Sc$_4$YN$_5$ (space group I4/mmm), -0.5% uniaxial strain along [001] | LAK | computed VBM–CBM gap 0.49 eV
SrSnF$_4$ (space group P4/nmm) | rev-vdW-DF2 | computed VBM–CBM gap 3.51 eV
Ni8Ge3Si (space group Pmm2), -1.5% uniaxial strain along [010] | PBEsol | computed VBM–CBM gap 0.00 eV
Re$_2$MoO$_9$ (space group P4/mmm) | PBE | computed VBM–CBM gap 0.00 eV
Na$_2$HgI$_4$ (space group I$\bar{4}$) | HSE06@PBE | computed VBM–CBM gap 3.22 eV
LiSn2Si4 (space group Amm2) | PBE+D2 | computed VBM–CBM gap 0.00 eV
HfSi$_5$C$_6$ (space group P3m1) | PBEsol | computed VBM–CBM gap 0.97 eV
yttrium orthotantalate (space group P$\bar{4}$m2) | GW (G0W0@PBE) | computed VBM–CBM gap 3.84 eV; vs experiment: YTaO4 (P2/c): optical gap 5.1 eV (at an unstated temperature, from absorption and luminescence, on a powder)
In$_4$NP$_2$As (space group Amm2), at 8 GPa | PBE | computed VBM–CBM gap 0.00 eV
InBSb$_2$ (space group R3m), at 1.5 GPa | PBEsol | computed VBM–CBM gap 0.00 eV
ZrTi$_3$O$_8$ (space group I$\bar{4}$2m) | GLLB-SC | computed VBM–CBM gap 4.61 eV
CsNaF$_2$ (space group R$\bar{3}$m) | revPBE | computed VBM–CBM gap 5.44 eV
Ge$_3$Sn (space group P$\bar{3}$m1) | PBE0 (remark: doubtful: the step to a band edge, which was taken from another method's bands, may not hold here) | computed VBM–CBM gap 0.49 eV
Hg$_3$Zn$_3$P$_4$ (space group P$\bar{4}$3m) | PBE | computed VBM–CBM gap 0.00 eV
ZrSeTe, sheet | HSE06 | computed VBM–CBM gap 1.11 eV
Cu$_4$Zn$_4$AsP$_3$ (space group P$\bar{4}$3m) | r2SCAN (remark: doubtful: so small a gap may close between the k-points) | computed VBM–CBM gap 0.08 eV
InGa$_2$AlO$_6$ (space group R3), -1.5% biaxial strain in the (0001) plane | PBE+D3 | computed VBM–CBM gap 2.88 eV
TiPtSi2 (space group Pmmm) | PBE+SOC | computed VBM–CBM gap 0.00 eV
MgSnO2 (space group Pm), at 7.5 GPa | HSE06@PBE | computed VBM–CBM gap 1.65 eV
ZnO (space group F-43m) | B3LYP | computed VBM–CBM gap 2.65 eV; vs experiment: band gap 3.27 eV (zinc blende)
KLaTi$_2$O$_6$ (space group Amm2), at 8 GPa | HSEsol | computed VBM–CBM gap 3.31 eV
Ca$_3$Pb (space group Pm$\bar{3}$m), -0.8% uniaxial strain along [001] | AM05 | computed VBM–CBM gap 0.00 eV
minrecordite (CaZnC$_2$O$_6$) | B3LYP | computed VBM–CBM gap 6.38 eV
GaAlN$_2$ (space group P3m1), -0.8% biaxial strain in the (11-20) plane | GW (G0W0@PBE) | computed VBM–CBM gap 3.97 eV
BiSbTe2 (space group P3m1), -3.6% biaxial strain in the (0001) plane | PBE | computed VBM–CBM gap 0.00 eV
lanthanum zirconium oxide (space group Fd$\bar{3}$m) | PW91 | computed VBM–CBM gap 3.96 eV
Pb2SSe (space group R-3m) | HSE06 | computed VBM–CBM gap 0.72 eV; vs experiment: PbS0.5Se0.5 (alloy, Fm-3m): band gap 0.33 eV (300 K)
Mg$_3$BiH$_3$ (space group Pm$\bar{3}$m) | HSE06 | computed VBM–CBM gap 1.75 eV
B2 AuCd, +1% biaxial strain in the (110) plane | r2SCAN+rVV10 | computed VBM–CBM gap 0.00 eV
ZrTiO4 (space group Pmn21) | r2SCAN | computed VBM–CBM gap 3.71 eV; vs experiment: ZrTiO4 (alloy, Pbcn): band gap 3.65 eV (diffuse reflectance at room temperature)
NiCl2 (space group R-3m), on the lattice of NiBr2 | rev-vdW-DF2 | computed VBM–CBM gap 0.97 eV; vs experiment: unstrained NiCl2 (R-3m): band gap 4.7 eV
NaAg$_3$O$_2$ (space group R$\bar{3}$m), at 7.5 GPa | HSE06 | computed VBM–CBM gap 2.57 eV